{"formula": "Zr-Co compound ZrCo₂", "sg": "Fd3̄m", "xc": "MACE-MPA-0 (machine-learned potential)", "remark": "without LO-TO splitting", "maximum zone-center phonon frequency (no LO-TO splitting) [cm⁻¹]": 278}
{"formula": "Ga₄P₃As", "sg": "R3m", "xc": "r2SCAN", "lowest Γ-point phonon frequency excluding acoustic modes (imaginary reported as negative) [cm⁻¹]": 60.47, "one-third of the trace of the high-frequency dielectric tensor": 9.803, "zero-frequency electronic refractive index (directional average)": 3.131}
{"formula": "cesium sodium vanadium iodide Cs₂NaVI₆", "sg": "P3̄m1", "case": "+4.5% shear strain between [1-100] and [0001]", "xc": "r2SCAN", "maximum local spin moment [Bohr magnetons]": 2.049, "strain energy [meV atom⁻¹]": 0.310, "shearing stress [GPa]": 0.056}
{"formula": "palladium gold antimonide PdAuSb₂", "sg": "P3̄m1", "xc": "r2SCAN", "DOS near EF (about ±0.2 eV) [states/eV per atom]": 0.394, "avg. Fermi velocity vF [10⁵ m/s]": 7.973}
{"formula": "potassium niobium oxide KNbO₃", "sg": "P4mm", "case": "+1.8% shear strain between [110] and [001]", "xc": "vdW-DF2", "theoretical Eg [eV]": 1.92}
{"formula": "Hf-Pd compound HfPd₇", "sg": "Fm3̄m", "xc": "revTPSS", "DOS near EF (about ±0.2 eV) [states/eV per atom]": 0.906}
{"formula": "Hf2RhCu3Al2", "sg": "P3m1", "xc": "HSE06", "DOS near EF (about ±0.2 eV) [states/eV per atom]": 0.410}
{"formula": "W", "sg": "Fd3̄m", "case": "+2.25% biaxial strain in the (001) plane", "xc": "GFN1-xTB (tight binding)", "strain energy [meV atom⁻¹]": 8.836, "average in-plane stress (tensile positive) [GPa]": 2.790}
{"formula": "hP12-WB₂", "xc": "r2SCAN", "DOS near EF (about ±0.4 eV) [states/eV per atom]": 0.259, "VRH shear modulus G [GPa]": 233.8, "VRH Young's modulus [GPa]": 569.5, "elastic stiffness coefficient c11 [GPa]": 614.5, "elastic stiffness coefficient c12 [GPa]": 153.5, "elastic stiffness coefficient c13 [GPa]": 200.9}
{"formula": "AuCuSb2O2Se2", "sg": "P-4m2", "xc": "WC", "DOS near EF (about ±0.2 eV) [states/eV per atom]": 0.071}
{"formula": "D03 Fe₃Al", "case": "+1.5% uniaxial strain along [110]", "xc": "r2SCAN", "remark": "doubtful: the cells may differ in a second way, such as a distortion that only some of them made, so their differences needn't come from the stated change", "magnetic moment [μB per atom]": 1.84, "experiment": "unstrained Fe3Al (Fm-3m): saturation moment per atom = 1.3 μB"}
{"formula": "Sb2O3", "sg": "P21/c", "xc": "optB88-vdW", "remark": "doubtful: it relaxed to a cell whose proportions differ from the given one's by over 8%", "atomic volume [A^3/atom]": 17.1, "experiment": "Sb2O3 (Fd-3m): volume = 17.10 Å³/atom (diffraction)"}
{"formula": "Zn₄SSe₂Te", "sg": "Pmm2", "xc": "PBEsol", "longest Se–neighbour distance in the first coordination sphere [Å]": 2.460}
{"formula": "C₁₃H₁₀N₄S₅", "sg": "C2", "case": "at 0.5 GPa", "xc": "r2SCAN+D3(BJ)", "atomic volume [A^3/atom]": 11.8}
{"formula": "In₃BAs₂Sb₂", "sg": "Pmm2", "xc": "HSE06", "theoretical Eg [eV]": 0.00}
{"formula": "calcium silver bismuth sulfide Ca₂AgBiS₄", "sg": "P2/m", "case": "on the lattice of Ca2AgBiSe4", "xc": "PBEsol", "θD from elastic constants [K]": 191.9}
{"formula": "cesium potassium antimonide Cs₅KSb₂", "sg": "P6̄m2", "xc": "PBEsol", "formation energy [eV/atom]": -0.40}
{"formula": "Cr-Ir compound CrIr₂", "sg": "C2/m", "xc": "r2SCAN", "bulk modulus B0 [GPa]": 349}
{"formula": "Ni-Cu compound Ni₄Cu₃", "sg": "I4/mmm", "case": "+1.5% biaxial strain in the (001) plane, other dimensions held", "xc": "EAM (force field)", "strain energy [meV atom⁻¹]": 5.440, "average in-plane stress (tensile positive) [GPa]": 4.894}
{"formula": "CoPtNi6", "sg": "P-6m2", "xc": "r2SCAN", "a [Å]": 5.035, "length of lattice vector c [Å]": 4.108, "calculated density [g cm⁻³]": 11.16, "average nearest-neighbour interatomic distance [Å]": 2.488}
{"formula": "Y₄SiPTe₂", "sg": "Imma", "xc": "HSE06", "theoretical Eg [eV]": 0.00}
{"formula": "Ta-Co-Ga compound Ta₃Co₂Ga₃", "sg": "P6̄2m", "xc": "PBEsol+DMFT", "theoretical Eg [eV]": 0.00}
{"formula": "ruthenium cobalt nickel silicide RuCoNi₂Si₈", "sg": "R3̄m", "case": "-1% uniaxial strain along [1-100]", "xc": "MACE-MPA-0 (machine-learned potential)", "atomic volume [A^3/atom]": 13.7}
{"formula": "Mg3P2O8", "sg": "Cmce", "case": "-1% biaxial strain in the (001) plane", "xc": "PBEsol", "electron effective mass [m_0]": 0.44}
{"formula": "magnesium lead tin telluride MgPb₃SnTe₅", "sg": "R3m", "case": "R3m order with 7% unlike pairs", "xc": "GAM", "remark": "doubtful: it includes the strain energy of another functional's geometry", "total energy with respect to the R3m configuration with 29% unlike-atom pairs [meV atom⁻¹]": 3.828}
{"formula": "iron indium gallium nitride Fe₄InGaN₂", "sg": "P6̄m2", "xc": "PBEsol", "vt (polycrystal) [km s⁻¹]": 3.211, "θD from elastic constants [K]": 480.9}
{"formula": "V-Fe-Ni compound VFeNi₄", "sg": "Cmmm", "xc": "PBEsol", "remark": "doubtful", "magnetic moment [μB per atom]": 0.00}
{"formula": "Si₂H₈NO₂P", "sg": "P2₁/c", "xc": "rVV10", "atomic volume [A^3/atom]": 11.5}
{"formula": "Sc6AsN5", "sg": "P31m", "case": "+1% biaxial strain in the (0001) plane", "xc": "LDA", "remark": "doubtful: it relaxed to a cell whose proportions differ from the given one's by over 8%", "atomic volume [A^3/atom]": 14.8}
{"formula": "Co-Pd-Cu compound Co₄PdCu", "sg": "P6̄", "case": "+1.6% uniaxial strain along [11-20]", "xc": "optB88-vdW", "magnetic moment [μB per atom]": 1.14}
{"formula": "Sr₂Ca₂SiGe", "sg": "Imma", "case": "+3% biaxial strain in the (001) plane", "xc": "GLLB-SC", "electron effective mass [m_0]": 0.36}
{"formula": "C14H12N2O4", "sg": "P-1", "case": "+1.6% biaxial strain in the (001) plane", "xc": "rVV10", "strain energy [meV atom⁻¹]": 0.156, "average in-plane stress (tensile positive) [GPa]": 0.156}